Calculated properties

Q: What does DFT (r2SCAN) give for Sc$_{2}$O (Fd$\bar{3}$m)?
A: The lowest principal value of ρ$_{e}$-ph at 300 K from the r2SCAN functional is 79.91 μΩ-cm, the ρ$_{max}$/ρ$_{min}$ over crystal directions in r2SCAN is 1.00, the ρ$_{ph}$(77 K) from Ziman's formula with r2SCAN is 7.65 μΩ-cm, the temperature coefficient of resistivity (TCR) due to electron-phonon scattering at 300 K, calculated with r2SCAN is 0.400 % per K, the electron transport lifetime τ$_{tr}$ at 300 K (Drude model, r2SCAN) is 12.6 fs and the Drude plasma frequency calculated with r2SCAN is 2.20 eV.

Q: What does DFT (r2SCAN) give for α-Al2S3 (P61)?
A: The magnetization M is 0.00 μ_B/atom.

Q: What does r2SCAN0, of the electrons alone, at long wavelengths give for K$_{2}$Hf$_{3}$O$_{6}$(O$_{2}$) (P$\bar{1}$)?
A: The optical refractive index is 1.713 and the linear birefringence is 0.222.

Q: What does DFT (r2SCAN) give for HfTa$_{7}$Fe$_{10}$Sb$_{8}$ (R3m)?
A: The formation energy is -0.08 eV atom⁻¹.

Q: What does DFT (r2SCAN) give for ScHfCo$_{4}$ (F$\bar{4}$3m)?
A: The rigidity modulus is 51 GPa and the modulus of elasticity in tension is 138 GPa.

Task: estimate the DFT (r2SCAN) result for a Sr$_{3}$Mg$_{2}$CdZn$_{3}$Sb$_{6}$(23$\bar{1}$) slab (P2/m).
Answer: surface formation energy 0.50 J/m²

Q: What does hybrid DFT (HSE06) give for CdAu$_{2}$SnS$_{4}$ (P2/c) (temperature: 300)?
A: The highest principal lattice thermal conductivity at 300 K from the Peierls–Boltzmann equation with the HSE06 hybrid functional is 6.29 W/m·K, the isotropic average of κ$_{l}$ at 300 K in the absence of isotopic disorder (HSE06 Boltzmann transport calculation) is 3.67 W/m·K, the four-phonon scattering fraction for heat-carrying phonons at 300 K (BTE, HSE06) is 15.1 %, the HSE06 BTE mean free path Λ$_{50}$ at 50% thermal conductivity accumulation at 300 K is 94.9 nm, the lattice thermal conductivity along the a axis at 300 K from the Boltzmann transport equation with HSE06 is 5.90 W/m·K and the lattice thermal conductivity along the b axis at 300 K from the Boltzmann transport equation with HSE06 is 1.81 W/m·K.

Q: What does r2SCAN+U give for CsV$_{2}$O$_{5}$ (P2$_{1}$/c)?
A: The calculated minimum direct energy gap is 1.92 eV.

Q: What does DFT (r2SCAN) give for Zn$_{2}$SiS$_{2}$ (Imm2)?
A: The magnetization M is 0.00 μ_B/atom.

Task: estimate the DFT (r2SCAN) result for ZnAl$_{5}$Si (R3m).
Answer: square root of the Fermi-surface average of v_F² 12.47 10⁵ m/s, ω$_{p}$,a 9.82 eV, ω$_{p}$,b 9.82 eV and Drude plasma frequency for E ∥ c 9.59 eV

Task: estimate the r2SCANh, of the electrons alone, at long wavelengths result for SrGa$_{2}$As$_{2}$O (R3m).
Answer: linear birefringence 0.538 and optical refractive index 2.782

Q: What does hybrid DFT (HSE06) give for ZnSnF6 (R-3) (remark: or more)?
A: The minimum vertical separation between the two lowest conduction bands near the CBM (HSE06) is 3 eV and the smallest HSE06 direct gap between the first and second conduction bands near the band edge (up to 5 eV) is 5.00 eV.

Task: estimate the Boltzmann equation in r2SCAN+rVV10 result for r-boron monosulfide.
Answer: coherence fraction κ$_{C}$/(κ$_{P}$ + κ$_{C}$) at 300 K from r2SCAN BTE calculations 0.06 %, r2SCAN+vdW average phonon linewidth-to-frequency ratio at 300 K 0.2 % and average lattice thermal conductivity at 300 K from the Boltzmann transport equation with r2SCAN 156.33 W/m·K

Task: estimate the DFT (r2SCAN) result for CsPbH$_{3}$ (R3m).
Answer: incompressibility 10 GPa

Q: What does hybrid DFT (HSE06) give for BaLa2MnSeS4 (I4/mcm)?
A: The calculated energy gap is 2.08 eV.

Task: estimate the DFT-PBEsol result for BaIr$_{2}$Be$_{2}$ (I4/mmm).
Answer: incompressibility 77 GPa

Q: What does hybrid DFT (HSE06) give for aluminum(III) oxide (Al$_{2}$O$_{3}$) (Pnma) (temperature: 300, grain: 20)?
A: The phonon thermal conductivity along c at 300 K from Boltzmann transport calculations with the HSE06 hybrid functional is 21.83 W/m·K.
Measurements on Al2O3 (phase not stated) find a thermal conductivity of 0.35 W/(cm K) (along c, 298 K).

Q: What does DFT (LDA) give for Sc$_{3}$MgC (Pm$\bar{3}$m)?
A: The V/N is 18.5 Å3/atom.

Task: estimate the r2SCAN, from the optical spectrum result for SrGa5Si (P4/mmm).
Answer: intraband plasma energy ħω_p 6.44 eV

Q: What does DFT (r2SCAN) give for Y$_{2}$AlSi (Amm2) (spin-orbit: if heavy)?
A: The electrical resistivity due to phonon scattering at 300 K in the direction of highest conductivity (r²SCAN plus any spin-orbit coupling correction) is 18.48 μΩ-cm, the maximum-to-minimum directional resistivity ratio from r2SCAN with any spin-orbit coupling correction is 7.94, the r2SCAN Ziman electron-phonon resistivity at 77 K, SOC-corrected where applicable is 5.18 μΩ-cm, the d ln ρ$_{e}$-ph/dT at T = 300 K (r2SCAN, SOC-corrected where applicable) is 0.375 % per K, the Drude relaxation time at 300 K (r2SCAN, with any spin-orbit correction) is 13.2 fs and the Drude plasma frequency from r2SCAN, SOC-corrected where applicable is 3.15 eV.

Task: estimate the hybrid DFT (HSE06) result for GaAlN2 (Pmn21).
Answer: calculated energy gap 4.30 eV

Task: estimate the DFT (r2SCAN) result for Ni3P (Pnma).
Answer: incompressibility 216 GPa
Measurements on Ni3P (I-4) find a bulk modulus of 195 GPa (295 K, synchrotron XRD in a diamond anvil cell with neon).

Q: What does DFT (r2SCAN) give for the (211) face of silicon(IV) oxide (SiO$_{2}$) (I$\bar{4}$3m) (remark: may be polar)?
A: The surface formation energy is 1.53 J/m².
In experiments on SiO2 (amorphous, fused silica), the mean surface energy is 0.3 J/m² (approximate, solid-vapour).

Q: What does DFT (r2SCAN) give for Cu2ZnSiSe4 (I-42m)?
A: The magnetization M is 0.00 μ_B/atom.